the Co-Ni compound CoNi (Pm-3m, No. 221) was studied in EAM (force field), where its energy relative to the P4/nmm structure equals 335.8 meV/atom. Within r2SCAN+D3(BJ), C4H12Br6O4Ta2 (P-1, No. 2) (-3% biaxial strain in the (001) plane) (remark: doubtful) is found to have a mean electron mass of 5.60 m_e. Pb3Zn5S8 (P3m1) was studied in PET-OMat-S (machine-learned potential), where its volume equals 25.0 Å³/atom. Within r²SCAN, the Mg-Y-Ag compound MgY2Ag (P4mm, No. 99) is found to have a volume of 25.7 Å³/atom. the Ta-Cu compound Ta9Cu (Cmmm, No. 65) was studied in r²SCAN, where its density equals 16.03 g/cm³, its mean distance to the nearest neighbour equals 2.785 Å, its lattice constant a equals 3.361 Å, its lattice constant b equals 4.586 Å, its lattice constant c equals 22.74 Å and its mean distance from the Ta site to its 14 nearest neighbours equals 3.033 Å. Within TASK, C2H10N2O5 (P2_12_12, No. 18) (at 8 GPa) is found to have a mean electron mass of 1.80 m_e. Within MVS, MnNiS2 (R-3m) (remark: doubtful) is found to have a density of states within about 0.2 eV of the Fermi level of 0.690 states/eV per atom, a mean Fermi velocity of 3.218 10⁵ m/s, a spin polarisation near the Fermi level of 47.67 % and a largest spin moment on one atom of 3.187 μB. monoclinic zinc tungstate was studied in GAM (remark: doubtful: the k-points may have missed a band edge, or a crossing of bands), where its calculated band gap equals 3.08 eV. 1T-niobium disulphide (P-3m1, No. 164) (-1.5% uniaxial strain along [0001]) was studied in r2SCAN+D3(BJ), where its lattice constant a equals 3.369 Å, its lattice constant c equals 5.777 Å, its density equals 4.593 g/cm³, its mean distance to the nearest neighbour equals 2.470 Å, its shortest distance from Nb to its first shell of neighbours equals 2.470 Å and its longest distance from Nb to its first shell of neighbours equals 2.470 Å. In experiments on NbS2 (P-3m1), a = 3.42, c = 5.938 Å (film, 293 K, synchrotron powder XRD). In experiments on unstrained NbS2 (phase not stated), the density is 4.4 g/cm³. Within rVV10, Hf4Se7Te (P3m1, No. 156) is found to have a density of states within about 0.4 eV of the Fermi level of 0.198 states/eV per atom. Within HISS, FePd3Au (Cmcm) (on the lattice of FePd3Cu) (remark: doubtful: it relaxed to a cell whose proportions differ from the given one's by over 8%) is found to have a density of states within about 0.2 eV of the Fermi level of 0.229 states/eV per atom, a spin polarisation near the Fermi level of -5.53 % and a largest spin moment on one atom of 3.658 μB. the Ti-Nb-Cu-Al compound TiNbCu4Al2 (P4/mmm, No. 123) (+2% biaxial strain in the (001) plane) was studied in PBEsol, where its density of states within about 0.4 eV of the Fermi level equals 0.613 states/eV per atom, its spin polarisation near the Fermi level equals 1.84 %, its largest spin moment on one atom equals 0.484 μB and its mean in-plane stress, positive in tension equals 2.006 GPa.